When CdGeAs2 (I-42d) is measured, the bulk modulus is 69.7 GPa.
Task: estimate the r2SCAN+rVV10 result for chalcopyrite CdGeAs₂.
Answer: bulk modulus B 64 GPa

Q: What does r²SCAN give for ScCoSn (space group Pnma) (no spin)?
A: The bulk modulus B is 106 GPa.

Task: estimate the r²SCAN result for Ba₂Sr(BO₃)₂ (space group C2/m).
Answer: bulk modulus B 81 GPa

Q: What does r²SCAN give for LiSb₃O₄Cl₂ (space group Amm2)?
A: The bulk modulus B is 57 GPa.

Task: estimate the r2SCAN+rVV10 result for Ag₂ZnSnTe₄ (space group I4̄).
Answer: bulk modulus B 47 GPa

Task: estimate the r2SCAN+rVV10 result for (SOF₃)(AsF₆) (space group Pnma).
Answer: bulk modulus B 18 GPa

Q: What does r²SCAN give for Er₂CoAl₃ (space group P6₃/mmc)?
A: The bulk modulus B is 92 GPa.

Task: estimate the r2SCAN+U+rVV10 result for CuCrO₄ (space group Cmcm).
Answer: bulk modulus B 87 GPa

Q: What does r²SCAN give for ScMgNb (space group P4/nmm)?
A: The bulk modulus B is 66 GPa.

Q: What does r²SCAN give for brenkite (Ca₂(CO₃)F₂)?
A: The bulk modulus B is 81 GPa.

In experiments on BaCa(CO3)2 (P21/m), the bulk modulus is 57 GPa (barytocalcite, monoclinic, single crystal, 300 K, high-pressure single-crystal and powder XRD).
Q: What does r²SCAN give for barytocalcite BaCa(CO₃)₂?
A: The bulk modulus B is 63 GPa.

Task: estimate the r²SCAN result for Fe₅AlSi₄ (space group P4/mmm).
Answer: bulk modulus B 258 GPa

Task: estimate the r²SCAN result for Gd₂CoSn₄ (space group Pnma).
Answer: bulk modulus B 75 GPa

When HgS (cinnabar, P3121) is measured, the bulk modulus is 19.4 GPa (diamond-anvil powder XRD).
Q: What does r2SCAN+rVV10 give for metacinnabar (HgS)?
A: The bulk modulus B is 62 GPa.

Q: What does r2SCAN+rVV10 give for K₂GeAs₂ (space group Ibam)?
A: The bulk modulus B is 24 GPa.

In the lab, Cu3Sn (Pmmn) shows a bulk modulus of 113.8 GPa (ultrasonic pulse-echo).
Task: estimate the r²SCAN result for Cu₃Sn (space group P6₃/mmc).
Answer: bulk modulus B 124 GPa